DFT (LDA) run on ordered Sn0.5Ge0.5HfO3, two-dimensional (2D) nanosheet (remark: doubtful) finished: electron affinity (EA) = 3.08 eV
WC run on Ge2Sc2SeTe4 [Cm], (010) slab, d_slab = 5.8 Å (remark: doubtful: it includes the strain energy of another functional's geometry) finished: specific surface energy = 0.24 J/m²
HSE06@PBE run on LiSi2N3 [Cmc21], (110) slab, d_slab = 4.6 Å finished: computed minimum direct energy gap = 4.705 eV
DFT-PBEsol run on CoZnAsBr [R3m], (11-20) slab, d_slab = 7.0 Å finished: E_vac − E_F = 4.46 eV
PBE+D3(BJ) run on WSSe [R3m], two-dimensional (2D) nanosheet, 2-layer (remark: doubtful) finished: electron affinity (EA) = 4.57 eV
DFT-PBE run on MnFeGaBi [Pmn21], (100) surface, 4.1 Å film (remark: doubtful: it includes the strain energy of another functional's geometry) finished: specific surface energy = 0.75 J/m²
DFT-r2SCAN run on AuCuSn8 [C222] (remark: doubtful: it includes the strain energy of another functional's geometry) finished: E_f = 0.09 eV atom⁻¹
PET-MAD-S 1.6 (machine-learned potential) run on K2PtF6 [P-3m1] finished: V/N = 14.6 Å^3/atom [measured: volume 14.81 Å³/atom (diffraction)]
SevenNet-l3i5 (machine-learned potential) run on HfNbCN [R3m], Ti replacing Nb, sublattice concentration 1/7 finished: ΔE_sub = -1.17 eV
DFT-PBE run on Cs2FeCdC6N6 [Fm-3m], neutral Cs vacancy, 32-atom simulation cell finished: average outward displacement of the defect's nearest neighbors = 0.042 Å, largest displacement of a host atom = 0.105 Å
DFT-r2SCAN run on Cd2As3I [C2/c], Te replacing I, sublattice concentration 1/6 finished: computed largest gap near E_F = 1.087 eV, computed occupied-unoccupied gap = 0.000 eV
DFT-PBEsol run on TiIrO4, (100) slab, ~10 Å thick ({110} of the parent tetragonal lattice), outermost O replaced by Se finished: DOS near E_F (about ±0.2 eV) = 0.597 states/eV per atom
DFT-r2SCAN run on WTi7N8 [P-3m1] finished: DOS near E_F (about ±0.4 eV) = 0.514 states/eV per atom
MACE-MPA-0+D3(BJ) (machine-learned potential) run on ordered Sn0.25Si0.75O2 [Cmmm], neutral O vacancy (next to 1 O, 2 Si and 1 Sn), relative to the pure elements, supercell of 24 atoms finished: defect formation enthalpy ΔH_f = 4.31 eV
DFT-PBEsol run on InGaZnO4 [R3m], neutral Ga antisite on the In site, 28-atom simulation cell finished: average outward displacement of the defect's nearest neighbors = -0.119 Å, largest displacement of a host atom = 0.123 Å
DFT-PBE run on HfGeO4 [I-4m2], (100) surface, 7.7 Å film finished: specific surface energy = 0.82 J/m²
DFT-r2SCAN run on LaScTa2O8 [Cm], neutral O vacancy (site 6 of 8), 24-atom simulation cell finished: computed largest gap near E_F = 2.673 eV, computed occupied-unoccupied gap = 0.907 eV
r²SCAN0 run on ordered Hf0.75Zr0.25O2 [Pmm2] finished: computed largest gap near E_F = 7.187 eV, computed occupied-unoccupied gap = 7.187 eV
DFT-PBEsol run on CdInGaSe4 [I-4] finished: calculated density = 5.499 g cm⁻³, ⟨d_NN⟩ = 2.483 Å, lattice parameter a = 5.720 Å, cell length c = 11.31 Å, average distance from In to its 4 nearest neighbors = 2.610 Å, average distance from Ga to its 4 nearest neighbors = 2.425 Å
DFT-PBEsol run on HfGeSi4N8 [Pm] finished: V/N = 11.7 Å^3/atom
DFT-PBE run on TaW [Cmmm] (remark: doubtful: it includes the strain energy of another functional's geometry) finished: E_f = -0.03 eV atom⁻¹
r²SCAN+rVV10 run on B19 MoPt, (001) slab, d_slab = 9.8 Å finished: DOS near E_F (about ±0.2 eV) = 0.871 states/eV per atom
DFT-PBEsol run on BaPb [P21/m] finished: V/N = 40.0 Å^3/atom
PBE+D3 run on In2GaSe2S [Cm] finished: hole effective mass (harmonic mean over directions) = 0.158 mₑ